Computed values

At the GLLB-SC level, K2MgSn (Cmcm) shows a theoretical GLLB-SC direct–fundamental gap difference of 0.25 eV. According to r²SCAN, LaEu3Rh2Si6 (P6/mmm) has a mean atomic volume of 21.2 A^3/atom. According to r²SCAN, MnB2 (P6/mmm) (no spin) has a bulk modulus B_0 of 291 GPa. In the lab, MnB2 (P6/mmm) shows a bulk modulus of 169.9 GPa (powder, X-ray diffraction in a diamond anvil cell). At the r²SCAN level, TaVMoOs (F4̄3m) shows a mean atomic volume of 15.1 A^3/atom. According to r²SCAN, GdIr₂Si (Cmcm) (remark: the magnetic order is undecided) has a magnetic moment per atom of 0.00 μ_B/atom. According to r2SCAN+U, with Eu²⁺ and U = 5 eV, rock-salt EuS (Fm-3m) has a position of the lowest unoccupied 4f level (r2SCAN+U) of 11.2 eV and a highest filled 4f level in r2SCAN+U of 1.0 eV. According to PBE, Rb4ZnO3 (Cc) has a formation energy of -1.14 eV atom⁻¹. At the r²SCAN level, MoSn₂ (I4/mcm) shows a crystallographic density D_x of 8.88 g cm⁻³, a cohesive energy of 3.98 eV atom⁻¹ and an electronic density of states at the Fermi level N(E_F) of 0.402 per eV per atom.